Computed values

CsKH4SO5 (space group Cm, monoclinic)
functional: DFT-PBE
V/N: 16.0 Å³ per atom

TiHfSi (space group P6_3/mmc, hexagonal)
functional: PET-OMAD-S (machine-learned potential)
V/N: 16.4 Å³ per atom

MoAl2B2 (space group Imm2, orthorhombic)
functional: DFT-PBEsol
V/N: 12.4 Å³ per atom

ordered Sn0.125Si0.375Ge0.5 (space group Amm2, orthorhombic)
functional: DFT-PBE
V/N: 23.8 Å³ per atom

sodium magnesium trifluoride (space group Pnma, orthorhombic), +3% uniaxial strain along [100]
functional: DFT-PBEsol
V/N: 11.4 Å³ per atom
lab value: unstrained NaMgF3 (Pnma): volume 11.27 Å³/atom (275 K, diffraction)

TiTaSi4 (space group F222, orthorhombic), -2.4% uniaxial strain along [100]
functional: DFT-PBE
V/N: 14.2 Å³ per atom

ordered In0.5Al0.5Sb (space group R3m, rhombohedral), -2% uniaxial strain along [0001]
functional: SevenNet-0+D3(BJ) (machine-learned potential)
V/N: 31.8 Å³ per atom

barium diselenide (space group Cmcm, orthorhombic)
functional: PET-OMat-S (machine-learned potential)
V/N: 37.3 Å³ per atom
lab value: BaSe2 (C2/c): volume 33.10 Å³/atom (diffraction)

YSc2InN4 (space group Pmm2, orthorhombic), +2% biaxial strain in the (001) plane
functional: DFT-PBEsol
V/N: 12.7 Å³ per atom

In6Se7 (space group P2_1/m, monoclinic), -2% uniaxial strain along [100]
functional: PET-OMAD-S (machine-learned potential)
V/N: 25.1 Å³ per atom
lab value: unstrained In6Se7 (P21): volume 25.55 Å³/atom (diffraction)

chalcopyrite copper gallium selenide (space group I-42d, tetragonal), at 6 GPa
functional: DFT-PBEsol
V/N: 20.0 Å³ per atom
lab value: CuGaSe2 (I-42d) at ambient pressure: volume 21.76 Å³/atom (293 K, diffraction)

Ni3Si (space group Pm-3m)
functional: WC
V/N: 10.5 Å³ per atom

FePtNi (space group P3m1, trigonal), -1.5% biaxial strain in the (0001) plane
functional: MACE-MPA-0 (machine-learned potential)
V/N: 13.0 Å³ per atom

Ba4InNbO8 (space group C2/m, monoclinic), +3% biaxial strain in the (100) plane
functional: DFT (r2SCAN)
V/N: 17.2 Å³ per atom

TiSn2S3Se3 (space group P3m1, trigonal), +2.4% biaxial strain in the (0001) plane
functional: PBE+D3(BJ)
V/N: 23.2 Å³ per atom

V2RuFe3P12 (space group P2/m)
functional: DFT-PBE
V/N: 13.8 Å³ per atom

In3GaTe2Se2 (space group P3m1, trigonal), -3.6% biaxial strain in the (0001) plane
functional: PBE+D3(BJ)
V/N: 29.4 Å³ per atom

NbW4MoC6 (space group P-6m2, hexagonal), -1% biaxial strain in the (0001) plane
functional: DFT-PBEsol
V/N: 10.3 Å³ per atom

Co3AlSnS2 (space group R-3m, rhombohedral)
functional: DFT-PBEsol
V/N: 14.1 Å³ per atom

TaWTi6C8 (space group P2/m, monoclinic), -1.5% uniaxial strain along [010]
functional: DFT-PBEsol
V/N: 10.0 Å³ per atom

BaPbSi2O6 (space group Amm2)
functional: DFT-PBE
remark: doubtful: it relaxed to a cell whose proportions differ from the given one's by over 8%
V/N: 15.2 Å³ per atom
lab value: BaPbSi2O6 (Cmcm): volume 15.51 Å³/atom (296 K, diffraction)

IrPt3GeSi3 (space group Pm, monoclinic)
functional: DFT-PBE
V/N: 15.5 Å³ per atom

Hf2Ti3SiCN3 (space group Imm2, orthorhombic), at 3 GPa
functional: DFT-PBEsol
V/N: 12.3 Å³ per atom

Ge15Si (space group Pm), at 3 GPa
functional: Tersoff (force field)
V/N: 21.7 Å³ per atom